Calculated properties

- YScP2 (space group P4/mmm): MACE-MPA-0 (machine-learned potential) elastic constant C44 50.18 GPa
- Ca2MnCoO6 (space group P4/mmm): PET-OMat-S (machine-learned potential) elastic constant C44 81.12 GPa
- chalcopyrite cadmium tin phosphide, fixed CdSnAs2 cell: PBEsol (remark: doubtful) elastic constant C44 34.77 GPa, Poisson's ratio (Hill average) 0.202, longitudinal speed of sound in a polycrystal 4.125 km/s, transverse speed of sound in a polycrystal 2.522 km/s, elastic Debye temperature 273.0 K [expt.: unstrained CdSnP2 (chalcopyrite, I-42d): Debye temperature = 264 K]
- Sr2HfMnO6 (space group P4/mmm): CHGNet 0.3.0 (machine-learned potential) (remark: not the ground state) elastic constant C44 59.32 GPa, Poisson's ratio (Hill average) 0.277, longitudinal speed of sound in a polycrystal 5.928 km/s, transverse speed of sound in a polycrystal 3.290 km/s, elastic Debye temperature 463.5 K
- ordered Sn0.1Ge0.2Si0.7 (space group R3m): GFN1-xTB (tight binding) elastic constant C44 30.28 GPa
- TiWAl10 (space group P312): MACE-MPA-0 (machine-learned potential) elastic constant C44 70.00 GPa, Poisson's ratio (Hill average) 0.278, longitudinal speed of sound in a polycrystal 6.971 km/s, transverse speed of sound in a polycrystal 3.869 km/s, elastic Debye temperature 515.5 K
- Ba2ZrSnO6 (space group P4/mmm): PET-MAD-S 1.6 (machine-learned potential) elastic constant C44 94.11 GPa
- MoNbCo6 (space group P-6m2): PET-OMat-S (machine-learned potential) elastic constant C44 102.3 GPa
- ordered Sn0.5Ge0.5 (space group P63mc): GFN1-xTB (tight binding) elastic constant C44 19.31 GPa, Poisson's ratio (Hill average) 0.336, Vickers hardness (empirical estimate) 3.617 GPa, longitudinal speed of sound in a polycrystal 4.155 km/s, transverse speed of sound in a polycrystal 2.065 km/s, elastic Debye temperature 226.4 K
- ZrNi6Ge3Si3 (space group P-6m2): PET-OMat-S (machine-learned potential) elastic constant C44 69.92 GPa, Poisson's ratio (Hill average) 0.303, longitudinal speed of sound in a polycrystal 5.792 km/s, transverse speed of sound in a polycrystal 3.076 km/s, elastic Debye temperature 435.3 K
- GaAl2Bi3 (space group P3m1), fixed GaAl2Sb3 cell: PET-MAD-S 1.6 (machine-learned potential) elastic constant C44 20.21 GPa
- L12 NbRh3: r2SCAN elastic constant C44 192.6 GPa, Poisson's ratio (Hill average) 0.258, longitudinal speed of sound in a polycrystal 6.479 km/s, transverse speed of sound in a polycrystal 3.699 km/s, elastic Debye temperature 502.4 K
- SnPbGe2 (space group P-4m2): MACE-MPA-0 (machine-learned potential) elastic constant C44 19.22 GPa, Poisson's ratio (Hill average) 0.321, longitudinal speed of sound in a polycrystal 2.950 km/s, transverse speed of sound in a polycrystal 1.514 km/s, elastic Debye temperature 161.9 K
- PbWSe4 (space group I41/a): PET-OMAD-S (machine-learned potential) elastic constant C44 9.10 GPa, Poisson's ratio (Hill average) 0.380, longitudinal speed of sound in a polycrystal 2.663 km/s, transverse speed of sound in a polycrystal 1.172 km/s, elastic Debye temperature 129.9 K
- LaN (lanthanum nitride) (space group Fm-3m), fixed LaO cell: PW91 elastic constant C44 68.77 GPa, Poisson's ratio (Hill average) 0.293, longitudinal speed of sound in a polycrystal 6.047 km/s, transverse speed of sound in a polycrystal 3.272 km/s, elastic Debye temperature 420.2 K [expt.: unstrained LaN (B1, Fm-3m): Debye temperature = 300 K (calorimetric, computed per mole of metal atoms only, low-temperature specific heat)]
- ordered Cd0.5Zn0.5Se (space group P3m1): PET-OMAD-S (machine-learned potential) elastic constant C44 16.94 GPa
- BeZn3S3Se (space group P3m1): PET-OMat-S (machine-learned potential) elastic constant C44 30.91 GPa
- Pb2CoSe2Te (space group P3m1): MACE-MPA-0 (machine-learned potential) elastic constant C44 19.21 GPa
- wurtzite indium arsenide: PET-OMAD-S (machine-learned potential) elastic constant C44 21.41 GPa, Poisson's ratio (Hill average) 0.299, Vickers hardness (empirical estimate) 3.669 GPa, longitudinal speed of sound in a polycrystal 3.900 km/s, transverse speed of sound in a polycrystal 2.088 km/s, elastic Debye temperature 227.9 K [expt.: InAs (F-43m): Poisson's ratio = 0.3, Knoop hardness = 4.22 GPa, longitudinal speed of sound = 4.28 km/s, transverse speed of sound = 2.35 km/s; InAs (sphalerite, F-43m): Debye temperature = 249 K (0 K)]
- Li2LaSn (space group Fm-3m): PBE elastic constant C44 27.41 GPa, Poisson's ratio (Hill average) 0.226, longitudinal speed of sound in a polycrystal 4.021 km/s, transverse speed of sound in a polycrystal 2.392 km/s, elastic Debye temperature 282.7 K
- Au3Ga (space group Pm-3m): PBEsol elastic constant C44 14.17 GPa, Poisson's ratio (Hill average) 0.461, longitudinal speed of sound in a polycrystal 3.157 km/s, transverse speed of sound in a polycrystal 0.851 km/s, elastic Debye temperature 113.1 K
- TiIr2Al (space group P4/mmm), fixed TiCo2Al cell: MACE-MPA-0 (machine-learned potential) elastic constant C44 187.5 GPa, Poisson's ratio (Hill average) 0.338, longitudinal speed of sound in a polycrystal 6.332 km/s, transverse speed of sound in a polycrystal 3.131 km/s, elastic Debye temperature 453.1 K
- PbSi5C3Ge3 (space group P3m1): PET-OMAD-S (machine-learned potential) elastic constant C44 45.28 GPa
- ordered CdS0.5Te0.5 (space group P-4m2): Stillinger-Weber (force field) elastic constant C44 32.55 GPa, Poisson's ratio (Hill average) 0.272, longitudinal speed of sound in a polycrystal 3.917 km/s, transverse speed of sound in a polycrystal 2.194 km/s, elastic Debye temperature 236.2 K
- YCd4BiO4 (space group P4/mmm): PBE elastic constant C44 26.70 GPa
- Sb2Te3 (antimony telluride) (space group R-3m): PBE+D3(BJ) elastic constant C44 38.06 GPa
- LuFeCrO4 (space group R3m): CHGNet 0.3.0 (machine-learned potential) elastic constant C44 35.42 GPa, Poisson's ratio (Hill average) 0.391, longitudinal speed of sound in a polycrystal 5.064 km/s, transverse speed of sound in a polycrystal 2.147 km/s, elastic Debye temperature 309.8 K
- ordered Ga0.5Al0.5Bi (space group P-4m2): PBE (remark: doubtful) elastic constant C44 19.09 GPa, Poisson's ratio (Hill average) 0.314, longitudinal speed of sound in a polycrystal 3.014 km/s, transverse speed of sound in a polycrystal 1.571 km/s, elastic Debye temperature 162.3 K
- ordered In0.5Ga0.5Sb (space group P3m1): MACE-MPA-0+D3(BJ) (machine-learned potential) elastic constant C44 19.02 GPa, Poisson's ratio (Hill average) 0.307, Vickers hardness (empirical estimate) 3.233 GPa, longitudinal speed of sound in a polycrystal 3.702 km/s, transverse speed of sound in a polycrystal 1.954 km/s, elastic Debye temperature 205.5 K
- HfZrNO (space group R3m): MACE-MPA-0 (machine-learned potential) elastic constant C44 66.54 GPa, Poisson's ratio (Hill average) 0.355, longitudinal speed of sound in a polycrystal 5.566 km/s, transverse speed of sound in a polycrystal 2.639 km/s, elastic Debye temperature 382.6 K
- ordered In0.75Ga0.25Te0.25Se0.75 (space group P3m1): PET-OMat-S+D3(BJ) (machine-learned potential) elastic constant C44 8.80 GPa, Poisson's ratio (Hill average) 0.283
- ordered Sn0.5Si0.5O2 (space group P-421m): PET-MAD-S 1.6+D3(BJ) (machine-learned potential) elastic constant C44 138.2 GPa, Poisson's ratio (Hill average) 0.260, longitudinal speed of sound in a polycrystal 8.481 km/s, transverse speed of sound in a polycrystal 4.832 km/s, elastic Debye temperature 748.5 K